DFT-PBEsol gives CoNi in R-3m a lowest Γ-point phonon frequency excluding acoustic modes (imaginary reported as negative) of 143.7 cm^-1.
BLYP predicts that AuCu5 in P4/mmm has a DOS within ~0.2 eV of E_F of 0.271 states/eV per atom.
PET-OMAD-S (machine-learned potential) gives In6PAs4Sb in P3m1 an incompressibility of 51 GPa.
As measured, unstrained B2CNi2Y (I4/mmm) has a plasma energy of 4.25 eV (reflectance and EELS). DFT (r2SCAN) predicts that B2CNi2Y in I4/mmm (under biaxial strain of +2.4% in the (100) plane, other dimensions fixed) has a DOS within ~0.2 eV of E_F of 0.533 states/eV per atom, a free-carrier plasma energy averaged over all directions of 4.603 eV, a ρ_0λ averaged over transport directions of 10.03 10⁻¹⁶ Ω m², a strain-induced change in total energy of 15.53 meV per atom and an average in-plane stress (tensile positive) of 9.182 GPa.
HISS gives Fe9Ge in C2/m (pressurized to 20 GPa) a computed electronic band gap of 0.00 eV.
DFT (LDA) gives AgCu2Ni3O6 in C2/m a magnetization M of 0.17 μ_B/atom.
MACE-MPA-0+D3(BJ) (machine-learned potential) gives CsO2PS in Immm an enthalpy of formation of -1.77 eV/atom.
HISS gives Br3INb2O2 in P1 (+2% [010] uniaxial strain) a computed minimum direct energy gap of 2.318 eV.
hybrid DFT (HSE06) gives Ga3TiV2 in Cmmm (+1.2% [010] uniaxial strain) a lowest Γ-point phonon frequency excluding acoustic modes (imaginary reported as negative) of 178.6 cm^-1.
hybrid DFT (HSE06) predicts that CaRh2SrZn in Imm2 has a computed electronic band gap of 0.00 eV.
DFT (r2SCAN) predicts that K2Li4PSb in Pmm2 has a volume per atom of 24.7 Å³ per atom.
DFT (r2SCAN) predicts that ST12 Ge (-1.5% biaxial strain parallel to (001)) has a strain-induced change in total energy of 5.225 meV per atom and an average in-plane stress (tensile positive) of -2.740 GPa.
TPSS predicts that ordered W0.5Mo0.5 in P21/m (remark: doubtful: it includes the strain energy of another functional's geometry) has an energy relative to the Cmmm phase of 0.55 meV per atom.
DFT (r2SCAN) gives AsInO4 in I41/amd a computed electronic band gap of 2.57 eV.
DFT (r2SCAN) gives AgNi4Zr in F-43m (+1.2% biaxial strain parallel to (001)) a computed electronic band gap of 0.00 eV.
PET-OMat-S (machine-learned potential) predicts that Ni2SrZn3 in P6/mmm has a volume per atom of 16.9 Å³ per atom.
PET-OMAD-S (machine-learned potential) predicts that Ir2Si2Sr in I4/mmm (remark: without LO-TO splitting) has an ω_max(Γ) of 395 cm^-1.
hybrid DFT (HSE06) predicts that ordered PbGe0.5Sn0.5 in P3m1 (-1.6% biaxial strain parallel to (0001)) has a DOS within ~0.2 eV of E_F of 0.112 states/eV per atom and an average in-plane stress (tensile positive) of -1.453 GPa.
DFT-PBEsol gives Ti2RuZn in P4/mmm a Θ_D (elastic) of 447.9 K.
Measurements on SiTe2 (phase not stated) find a density of 4.39 g/cm³. DFT (r2SCAN) gives SiTe2 in Fdd2 a density ρ of 3.957 g/cm³, an average nearest-neighbor distance of 2.522 Å, a lattice parameter a of 12.23 Å, a unit-cell parameter b of 25.45 Å, a unit cell dimension c of 9.170 Å and a mean bond length between the Si site and its 4 nearest neighbours of 2.527 Å.
hybrid DFT (HSE06) predicts that WC-type TeZr (uniaxial [11-20] strain of +1.5%, laterally clamped) has a DOS within ~0.2 eV of E_F of 0.099 states/eV per atom, a strain-induced change in total energy of 2.331 meV per atom and a σ_uniaxial (tensile > 0) of 2.065 GPa.
hybrid DFT (HSE06) gives La3Ni2Au2 in C2/m a computed electronic band gap of 0.00 eV.
WC predicts that IrGe2 in Fm-3m (on the lattice of IrSn2) has a DOS within ~0.2 eV of E_F of 0.505 states/eV per atom and a Fermi velocity averaged over the Fermi surface of 6.264 10⁵ m/s.
OFR2 gives As6Hf4PbSn in I-42m a DOS within ~0.4 eV of E_F of 0.393 states/eV per atom.